First-principles data

| Formula | Space group | Theory | Volume [Å³/atom] | measured |
|---|---|---|---|---|
| Cu2SnS3 | Cc, No. 9 | r2SCAN0 | 20 | volume 20.06 Å³/atom (293 K, diffraction) |
| hexagonal VB2 | - | LDA | 7 | volume 7.93 Å³/atom (295 K, diffraction) |
| fluorite-type CoSi2 | Fm-3m | PBEsol | 13 | volume 12.87 Å³/atom (diffraction) |
| Tl4CdI6 | P4/mnc, No. 128 | OFR2 | 36 | volume 37.12 Å³/atom (diffraction) |
| TiCoSn | F-43m, No. 216 | PBE | 18 | volume 17.97 Å³/atom (diffraction) |
| AlH3 | R-3c, No. 167 | PBE0 | 8 | AlH3 (Pnnm): volume 9.52 Å³/atom (293 K, diffraction) |
| C15 LaIr2 | - | BLYP | 20 | volume 18.92 Å³/atom (diffraction) |
| B1 PbSe | - | revPBE | 31 | volume 28.45 Å³/atom (120 K, diffraction) |
| AlB2-type YB2 | P6/mmm | rVV10 | 12 | volume 12.12 Å³/atom (diffraction) |
| hexagonal FeGe | P6/mmm, No. 191 | PBE | 14 | FeGe (P213): volume 12.89 Å³/atom (diffraction) |
| β-MgMoO4 | C2/m, No. 12 | r2SCAN | 13 | volume 13.23 Å³/atom (293 K, diffraction) |
| Pb4Ga4GeS12 | P-421c | PBEsol | 23 | volume 23.43 Å³/atom (293 K, diffraction) |
| Heusler Pd2HfIn | - | vdW-DF3-opt2 | 17 | - |
| KVO3 | Pbcm, No. 57 | r2SCAN0 | 15 | volume 15.87 Å³/atom (diffraction) |
| Be | P63/mmc, No. 194 | HSEsol | 8 | volume 8.11 Å³/atom (diffraction) |
| chalcopyrite AgAlSe2 | I-42d | r2SCAN | 25 | volume 23.83 Å³/atom (diffraction) |
| γ'-MoC | - | LAK | 11 | - |
| L12 TmIn3 | - | PET-OMat (a learned potential that was trained on PBE), at its own relaxed structure and not DFT's | 25 | volume 22.10 Å³/atom (diffraction) |
| PdSe | P42/mbc | r2SCAN | 20 | volume 19.50 Å³/atom (153 K, diffraction) |
| YAl2 | Fd-3m, No. 227 | r2SCAN, at 300 K with vibrations | 20 | - |
| YbB6 | Pm-3m, No. 221 | PBE | 10 | - |
| sylvanite (AgAuTe4) | - | LDA | 26 | volume 27.81 Å³/atom (diffraction) |
| AsSeI | P21/c, No. 14 | SCAN | 32 | volume 30.09 Å³/atom (diffraction) |
| sulvanite (Cu3VS4) | - | PBE0 | 20 | volume 19.59 Å³/atom (diffraction) |